Simulation summary

Ba<sub>2</sub>CaOsO<sub>6</sub> in Fm-3m | r²SCAN (remark: the magnetic order is undecided) | maximum local magnetic moment: 0.89 μ_B | saturation magnetic polarisation J<sub>s</sub>: 0.16 T
Cs<sub>7</sub>Ni<sub>2</sub>Cl<sub>11</sub> in C2/m | r2SCAN+U | maximum local magnetic moment: 1.67 μ_B | saturation magnetic polarisation J<sub>s</sub>: 0.00 T | magnetic energy difference ΔE = E<sub>other</sub> − E<sub>FM</sub> (lowest-energy other order): -3.9 meV per magnetic atom
GdIn in P4/mmm | r²SCAN | maximum local magnetic moment: 7.42 μ_B | saturation magnetic polarisation J<sub>s</sub>: 0.00 T | magnitude of the spin polarization at the Fermi level: 0.0 % | magnetic energy difference ΔE = E<sub>other</sub> − E<sub>FM</sub> (lowest-energy other order): -26 meV per magnetic atom
B2 zirconium cobalt in Pm-3m | GGA-PBE | maximum local magnetic moment: 1.07 μ_B | saturation magnetic polarisation J<sub>s</sub>: 0.33 T | magnitude of the spin polarization at the Fermi level: 48 % | magnetic energy difference ΔE = E<sub>other</sub> − E<sub>FM</sub> (lowest-energy other order): 16 meV per magnetic atom
Heusler Ir<sub>2</sub>MnGa | r²SCAN | maximum local magnetic moment: 3.78 μ_B | saturation magnetic polarisation J<sub>s</sub>: 0.00 T | magnitude of the spin polarization at the Fermi level: 0.0 % | magnetic energy difference ΔE = E<sub>other</sub> − E<sub>FM</sub> (lowest-energy other order): -19 meV per magnetic atom
CsFe<sub>2</sub>Zn<sub>2</sub>As<sub>3</sub> in P4mm | r²SCAN | maximum local magnetic moment: 2.92 μ_B | saturation magnetic polarisation J<sub>s</sub>: 0.00 T | magnetic energy difference ΔE = E<sub>other</sub> − E<sub>FM</sub> (lowest-energy other order): -302 meV per magnetic atom
EuHg<sub>2</sub> in P6/mmm | r²SCAN | maximum local magnetic moment: 6.91 μ_B | saturation magnetic polarisation J<sub>s</sub>: 0.00 T | magnitude of the spin polarization at the Fermi level: 0.0 % | magnetic energy difference ΔE = E<sub>other</sub> − E<sub>FM</sub> (lowest-energy other order): -8 meV per magnetic atom
Ag<sub>5</sub>Pb<sub>2</sub>O<sub>6</sub> in P3 | r²SCAN | maximum local magnetic moment: 0.37 μ_B | saturation magnetic polarisation J<sub>s</sub>: 0.06 T | magnitude of the spin polarization at the Fermi level: 100 % | magnetic energy difference ΔE = E<sub>other</sub> − E<sub>FM</sub> (lowest-energy other order): 6 meV per magnetic atom
BaV<sub>2</sub>H<sub>5</sub>O in I4<sub>1</sub>md | r²SCAN | maximum local magnetic moment: 1.48 μ_B | saturation magnetic polarisation J<sub>s</sub>: 0.00 T | magnetic energy difference ΔE = E<sub>other</sub> − E<sub>FM</sub> (lowest-energy other order): -88.5 meV per magnetic atom
ZrMn<sub>4</sub>Ga<sub>2</sub>Sn in I4/mmm | r2SCAN+rVV10 | maximum local magnetic moment: 3.50 μ_B | saturation magnetic polarisation J<sub>s</sub>: 1.12 T | magnitude of the spin polarization at the Fermi level: 8 % | magnetic energy difference ΔE = E<sub>other</sub> − E<sub>FM</sub> (lowest-energy other order): 45 meV per magnetic atom
K<sub>2</sub>RuBr<sub>6</sub> in C2/m | r2SCAN+rVV10 | maximum local magnetic moment: 1.38 μ_B | saturation magnetic polarisation J<sub>s</sub>: 0.00 T | magnetic energy difference ΔE = E<sub>other</sub> − E<sub>FM</sub> (lowest-energy other order): -19 meV per magnetic atom
BaMnFeAs<sub>2</sub> in Cccm | r²SCAN | maximum local magnetic moment: 3.89 μ_B | saturation magnetic polarisation J<sub>s</sub>: 0.10 T | magnitude of the spin polarization at the Fermi level: 89 % | magnetic energy difference ΔE = E<sub>other</sub> − E<sub>FM</sub> (lowest-energy other order): -301.4 meV per magnetic atom
Li<sub>4</sub>Zn<sub>2</sub>Fe<sub>3</sub>S<sub>7</sub> in C2 | r²SCAN | maximum local magnetic moment: 3.22 μ_B | saturation magnetic polarisation J<sub>s</sub>: 0.00 T | magnetic energy difference ΔE = E<sub>other</sub> − E<sub>FM</sub> (lowest-energy other order): -96.8 meV per magnetic atom
manganese oxyhydroxide in C2/m | r²SCAN | maximum local magnetic moment: 3.25 μ_B | saturation magnetic polarisation J<sub>s</sub>: 0.00 T | magnetic energy difference ΔE = E<sub>other</sub> − E<sub>FM</sub> (lowest-energy other order): -60.9 meV per magnetic atom
Ta<sub>2</sub>Ni<sub>3</sub>Ge in P6<sub>3</sub>/mmc | r²SCAN | maximum local magnetic moment: 0.59 μ_B | saturation magnetic polarisation J<sub>s</sub>: 0.44 T | magnitude of the spin polarization at the Fermi level: 3 % | magnetic energy difference ΔE = E<sub>other</sub> − E<sub>FM</sub> (lowest-energy other order): 32 meV per magnetic atom
PbCrO<sub>3</sub> in Imma | r2SCAN+rVV10 | maximum local magnetic moment: 1.93 μ_B | saturation magnetic polarisation J<sub>s</sub>: 0.41 T | magnitude of the spin polarization at the Fermi level: 98 % | magnetic energy difference ΔE = E<sub>other</sub> − E<sub>FM</sub> (lowest-energy other order): 39 meV per magnetic atom [experiment: PbCrO3 (cubic perovskite, Pm-3m): ordered moment = 2.2 μB (powder, for Cr, neutron diffraction)]